We ran r2SCAN+rVV10 on S4VW (space group Cm) (remark: doubtful: it includes the strain energy of another functional's geometry) and found that its formation energy is -1.01 eV/atom.
When C10H6As4Te4 (space group Fmmm) is calculated with SCAN+rVV10, the formation energy is 0.45 eV/atom.
We ran SevenNet-l3i5 (machine-learned potential) on Cd4OS3 (space group Pmn21) and found that its formation energy is -0.72 eV/atom.
When Br2Cl4KMgSb (space group C2) is calculated with r2SCAN+rVV10, the formation energy is -1.65 eV/atom.
When AuNi5 (space group P4/mmm) is calculated with PET-OMat-S (machine-learned potential), the formation energy is 0.08 eV/atom.
We ran PET-MAD-S 1.6+D3(BJ) (machine-learned potential) on Ga2In4SSe5 (space group P3m1) and found that its formation energy is -0.67 eV/atom.
When AgAlRu3Ta3 (space group Pmm2) is calculated with PET-MAD-S 1.6 (machine-learned potential), the formation energy is 0.00 eV/atom.
When AsFe3 (space group P6_3/mmc) is calculated with MACE-MPA-0 (machine-learned potential), the formation energy is 0.02 eV/atom.
As measured, CoGa3 (P42/mnm) has a formation enthalpy of -118 kJ/mol (give or take 0.023, by high-temperature direct synthesis calorimetry). When CoGa3 (space group P4_2/mnm) is calculated with SOGGA, the formation energy is -0.33 eV/atom.
When Au5Cr (space group Pm) is calculated with BEEF-vdW (remark: doubtful: it includes the strain energy of another functional's geometry), the formation energy is 0.09 eV/atom.
We ran DFT-HSE06 on Co3Nb2Ru7 (space group Pm) (remark: doubtful: it includes the strain energy of another functional's geometry) and found that its formation energy is 0.01 eV/atom.
We ran PET-OMat-S (machine-learned potential) on AgPdV2 (space group P4/mmm) and found that its formation energy is 0.14 eV/atom.